First-principles data

LiNbOsGe in F-43m, cubic was studied in DFT-LDA, where its volume per atom equals 14.0 Å^3/atom.
Within r²SCAN, AlB3N4 in P-4m2, tetragonal (+2.4% biaxial strain in the (001) plane) is found to have a volume per atom of 7.2 Å^3/atom.
Within DFT-LDA, Cs2NaRhF6 in Fm-3m (+4.5% biaxial strain in the (001) plane) is found to have a volume per atom of 16.2 Å^3/atom.
Experimentally, TaGe2 (P6222) has a volume of 15.79 Å³/atom (diffraction). C40 tantalum digermanide was studied in SevenNet-0 (machine-learned potential), where its volume per atom equals 16.4 Å^3/atom.
Within AM05, WNb3C4 in P-6m2, hexagonal is found to have a volume per atom of 11.1 Å^3/atom.
Within HSE, Rb3LuBr4Cl2 in P-1, triclinic is found to have a volume per atom of 39.0 Å^3/atom.
LaAl in Pm-3m, cubic was studied in HSEsol, where its volume per atom equals 26.7 Å^3/atom.
HfZr2Pt3Zn3 in Amm2, orthorhombic was studied in GGA-PBEsol, where its volume per atom equals 16.9 Å^3/atom.